Task: estimate the LAK result for orthorhombic titania (Pbcn) (lattice fixed to that of SnO2).
Answer: computed minimum direct energy gap 2.707 eV
In the lab, unstrained TiO2 (anatase, I41/amd) shows a smallest direct gap of 3.98 eV (experiment quoted from earlier work).

Task: estimate the r2SCAN+rVV10 result for orthorhombic Bi1 Nb1 O6 Sr2 (Amm2).
Answer: computed minimum direct energy gap 3.736 eV

Q: What does HSE06@PBE give for rhombohedral ordered Cd0.5Zn0.5Te (R3m) ((0001) biaxial strain, ε = -0.75%)?
A: The computed minimum direct energy gap is 1.713 eV.

Q: What does HSE06@PBE give for a 2D slab of Mg1 P2 S6 Sn1 (+0.8% equibiaxial in-plane strain)?
A: The computed minimum direct energy gap is 3.175 eV.